DFT results

When PaTl4S4 in C2/m is calculated with r2SCAN+rVV10, the V/N is 28.1 Å3/atom.
When ordered Zr0.5Ti0.5Zn2 in F-43m is calculated with r²SCAN, the V/N is 15.7 Å3/atom.
We ran r2SCAN+rVV10 on C7H7NO4 in Pna21 and found that its V/N is 9.2 Å3/atom.
We ran r²SCAN on Ga2ZnRh4Co in P4/mmm and found that its V/N is 13.3 Å3/atom.
We ran r2SCAN+rVV10 on ordered Rb0.75K0.25Cl in Pm-3m and found that its V/N is 34.0 Å3/atom.
When Mo2ScNa3O6 in C2/m is calculated with r2SCAN+U, the V/N is 11.7 Å3/atom.
We ran r2SCAN+U on bandylite (CuBO4H4Cl) and found that its V/N is 9.7 Å3/atom. Measurements on it find a volume of 9.67 Å³/atom (diffraction).
When In4Ag2Y5 in Pbam is calculated with r²SCAN, the V/N is 25.2 Å3/atom.
We ran r²SCAN on SrAgIn2 in R-3m and found that its V/N is 28.6 Å3/atom.
When Li4PbTiO6 in C2 is calculated with r²SCAN, the V/N is 9.9 Å3/atom.
We ran r²SCAN on ZrTiInN in P-3m1 and found that its V/N is 15.9 Å3/atom.
We ran r²SCAN on Al2AuPt in P4mm and found that its V/N is 15.8 Å3/atom.
When C10H8Br4N2Pt in Pc is calculated with r2SCAN+rVV10, the V/N is 13.7 Å3/atom.
We ran r²SCAN on Pd8CrMg2 in C2/m and found that its V/N is 15.1 Å3/atom.
We ran r2SCAN+rVV10 on HgLiSBr in Pmma and found that its V/N is 25.4 Å3/atom.
When Co2RbCs3Cl8 in P-3m1 is calculated with r2SCAN+U+rVV10, the V/N is 33.9 Å3/atom.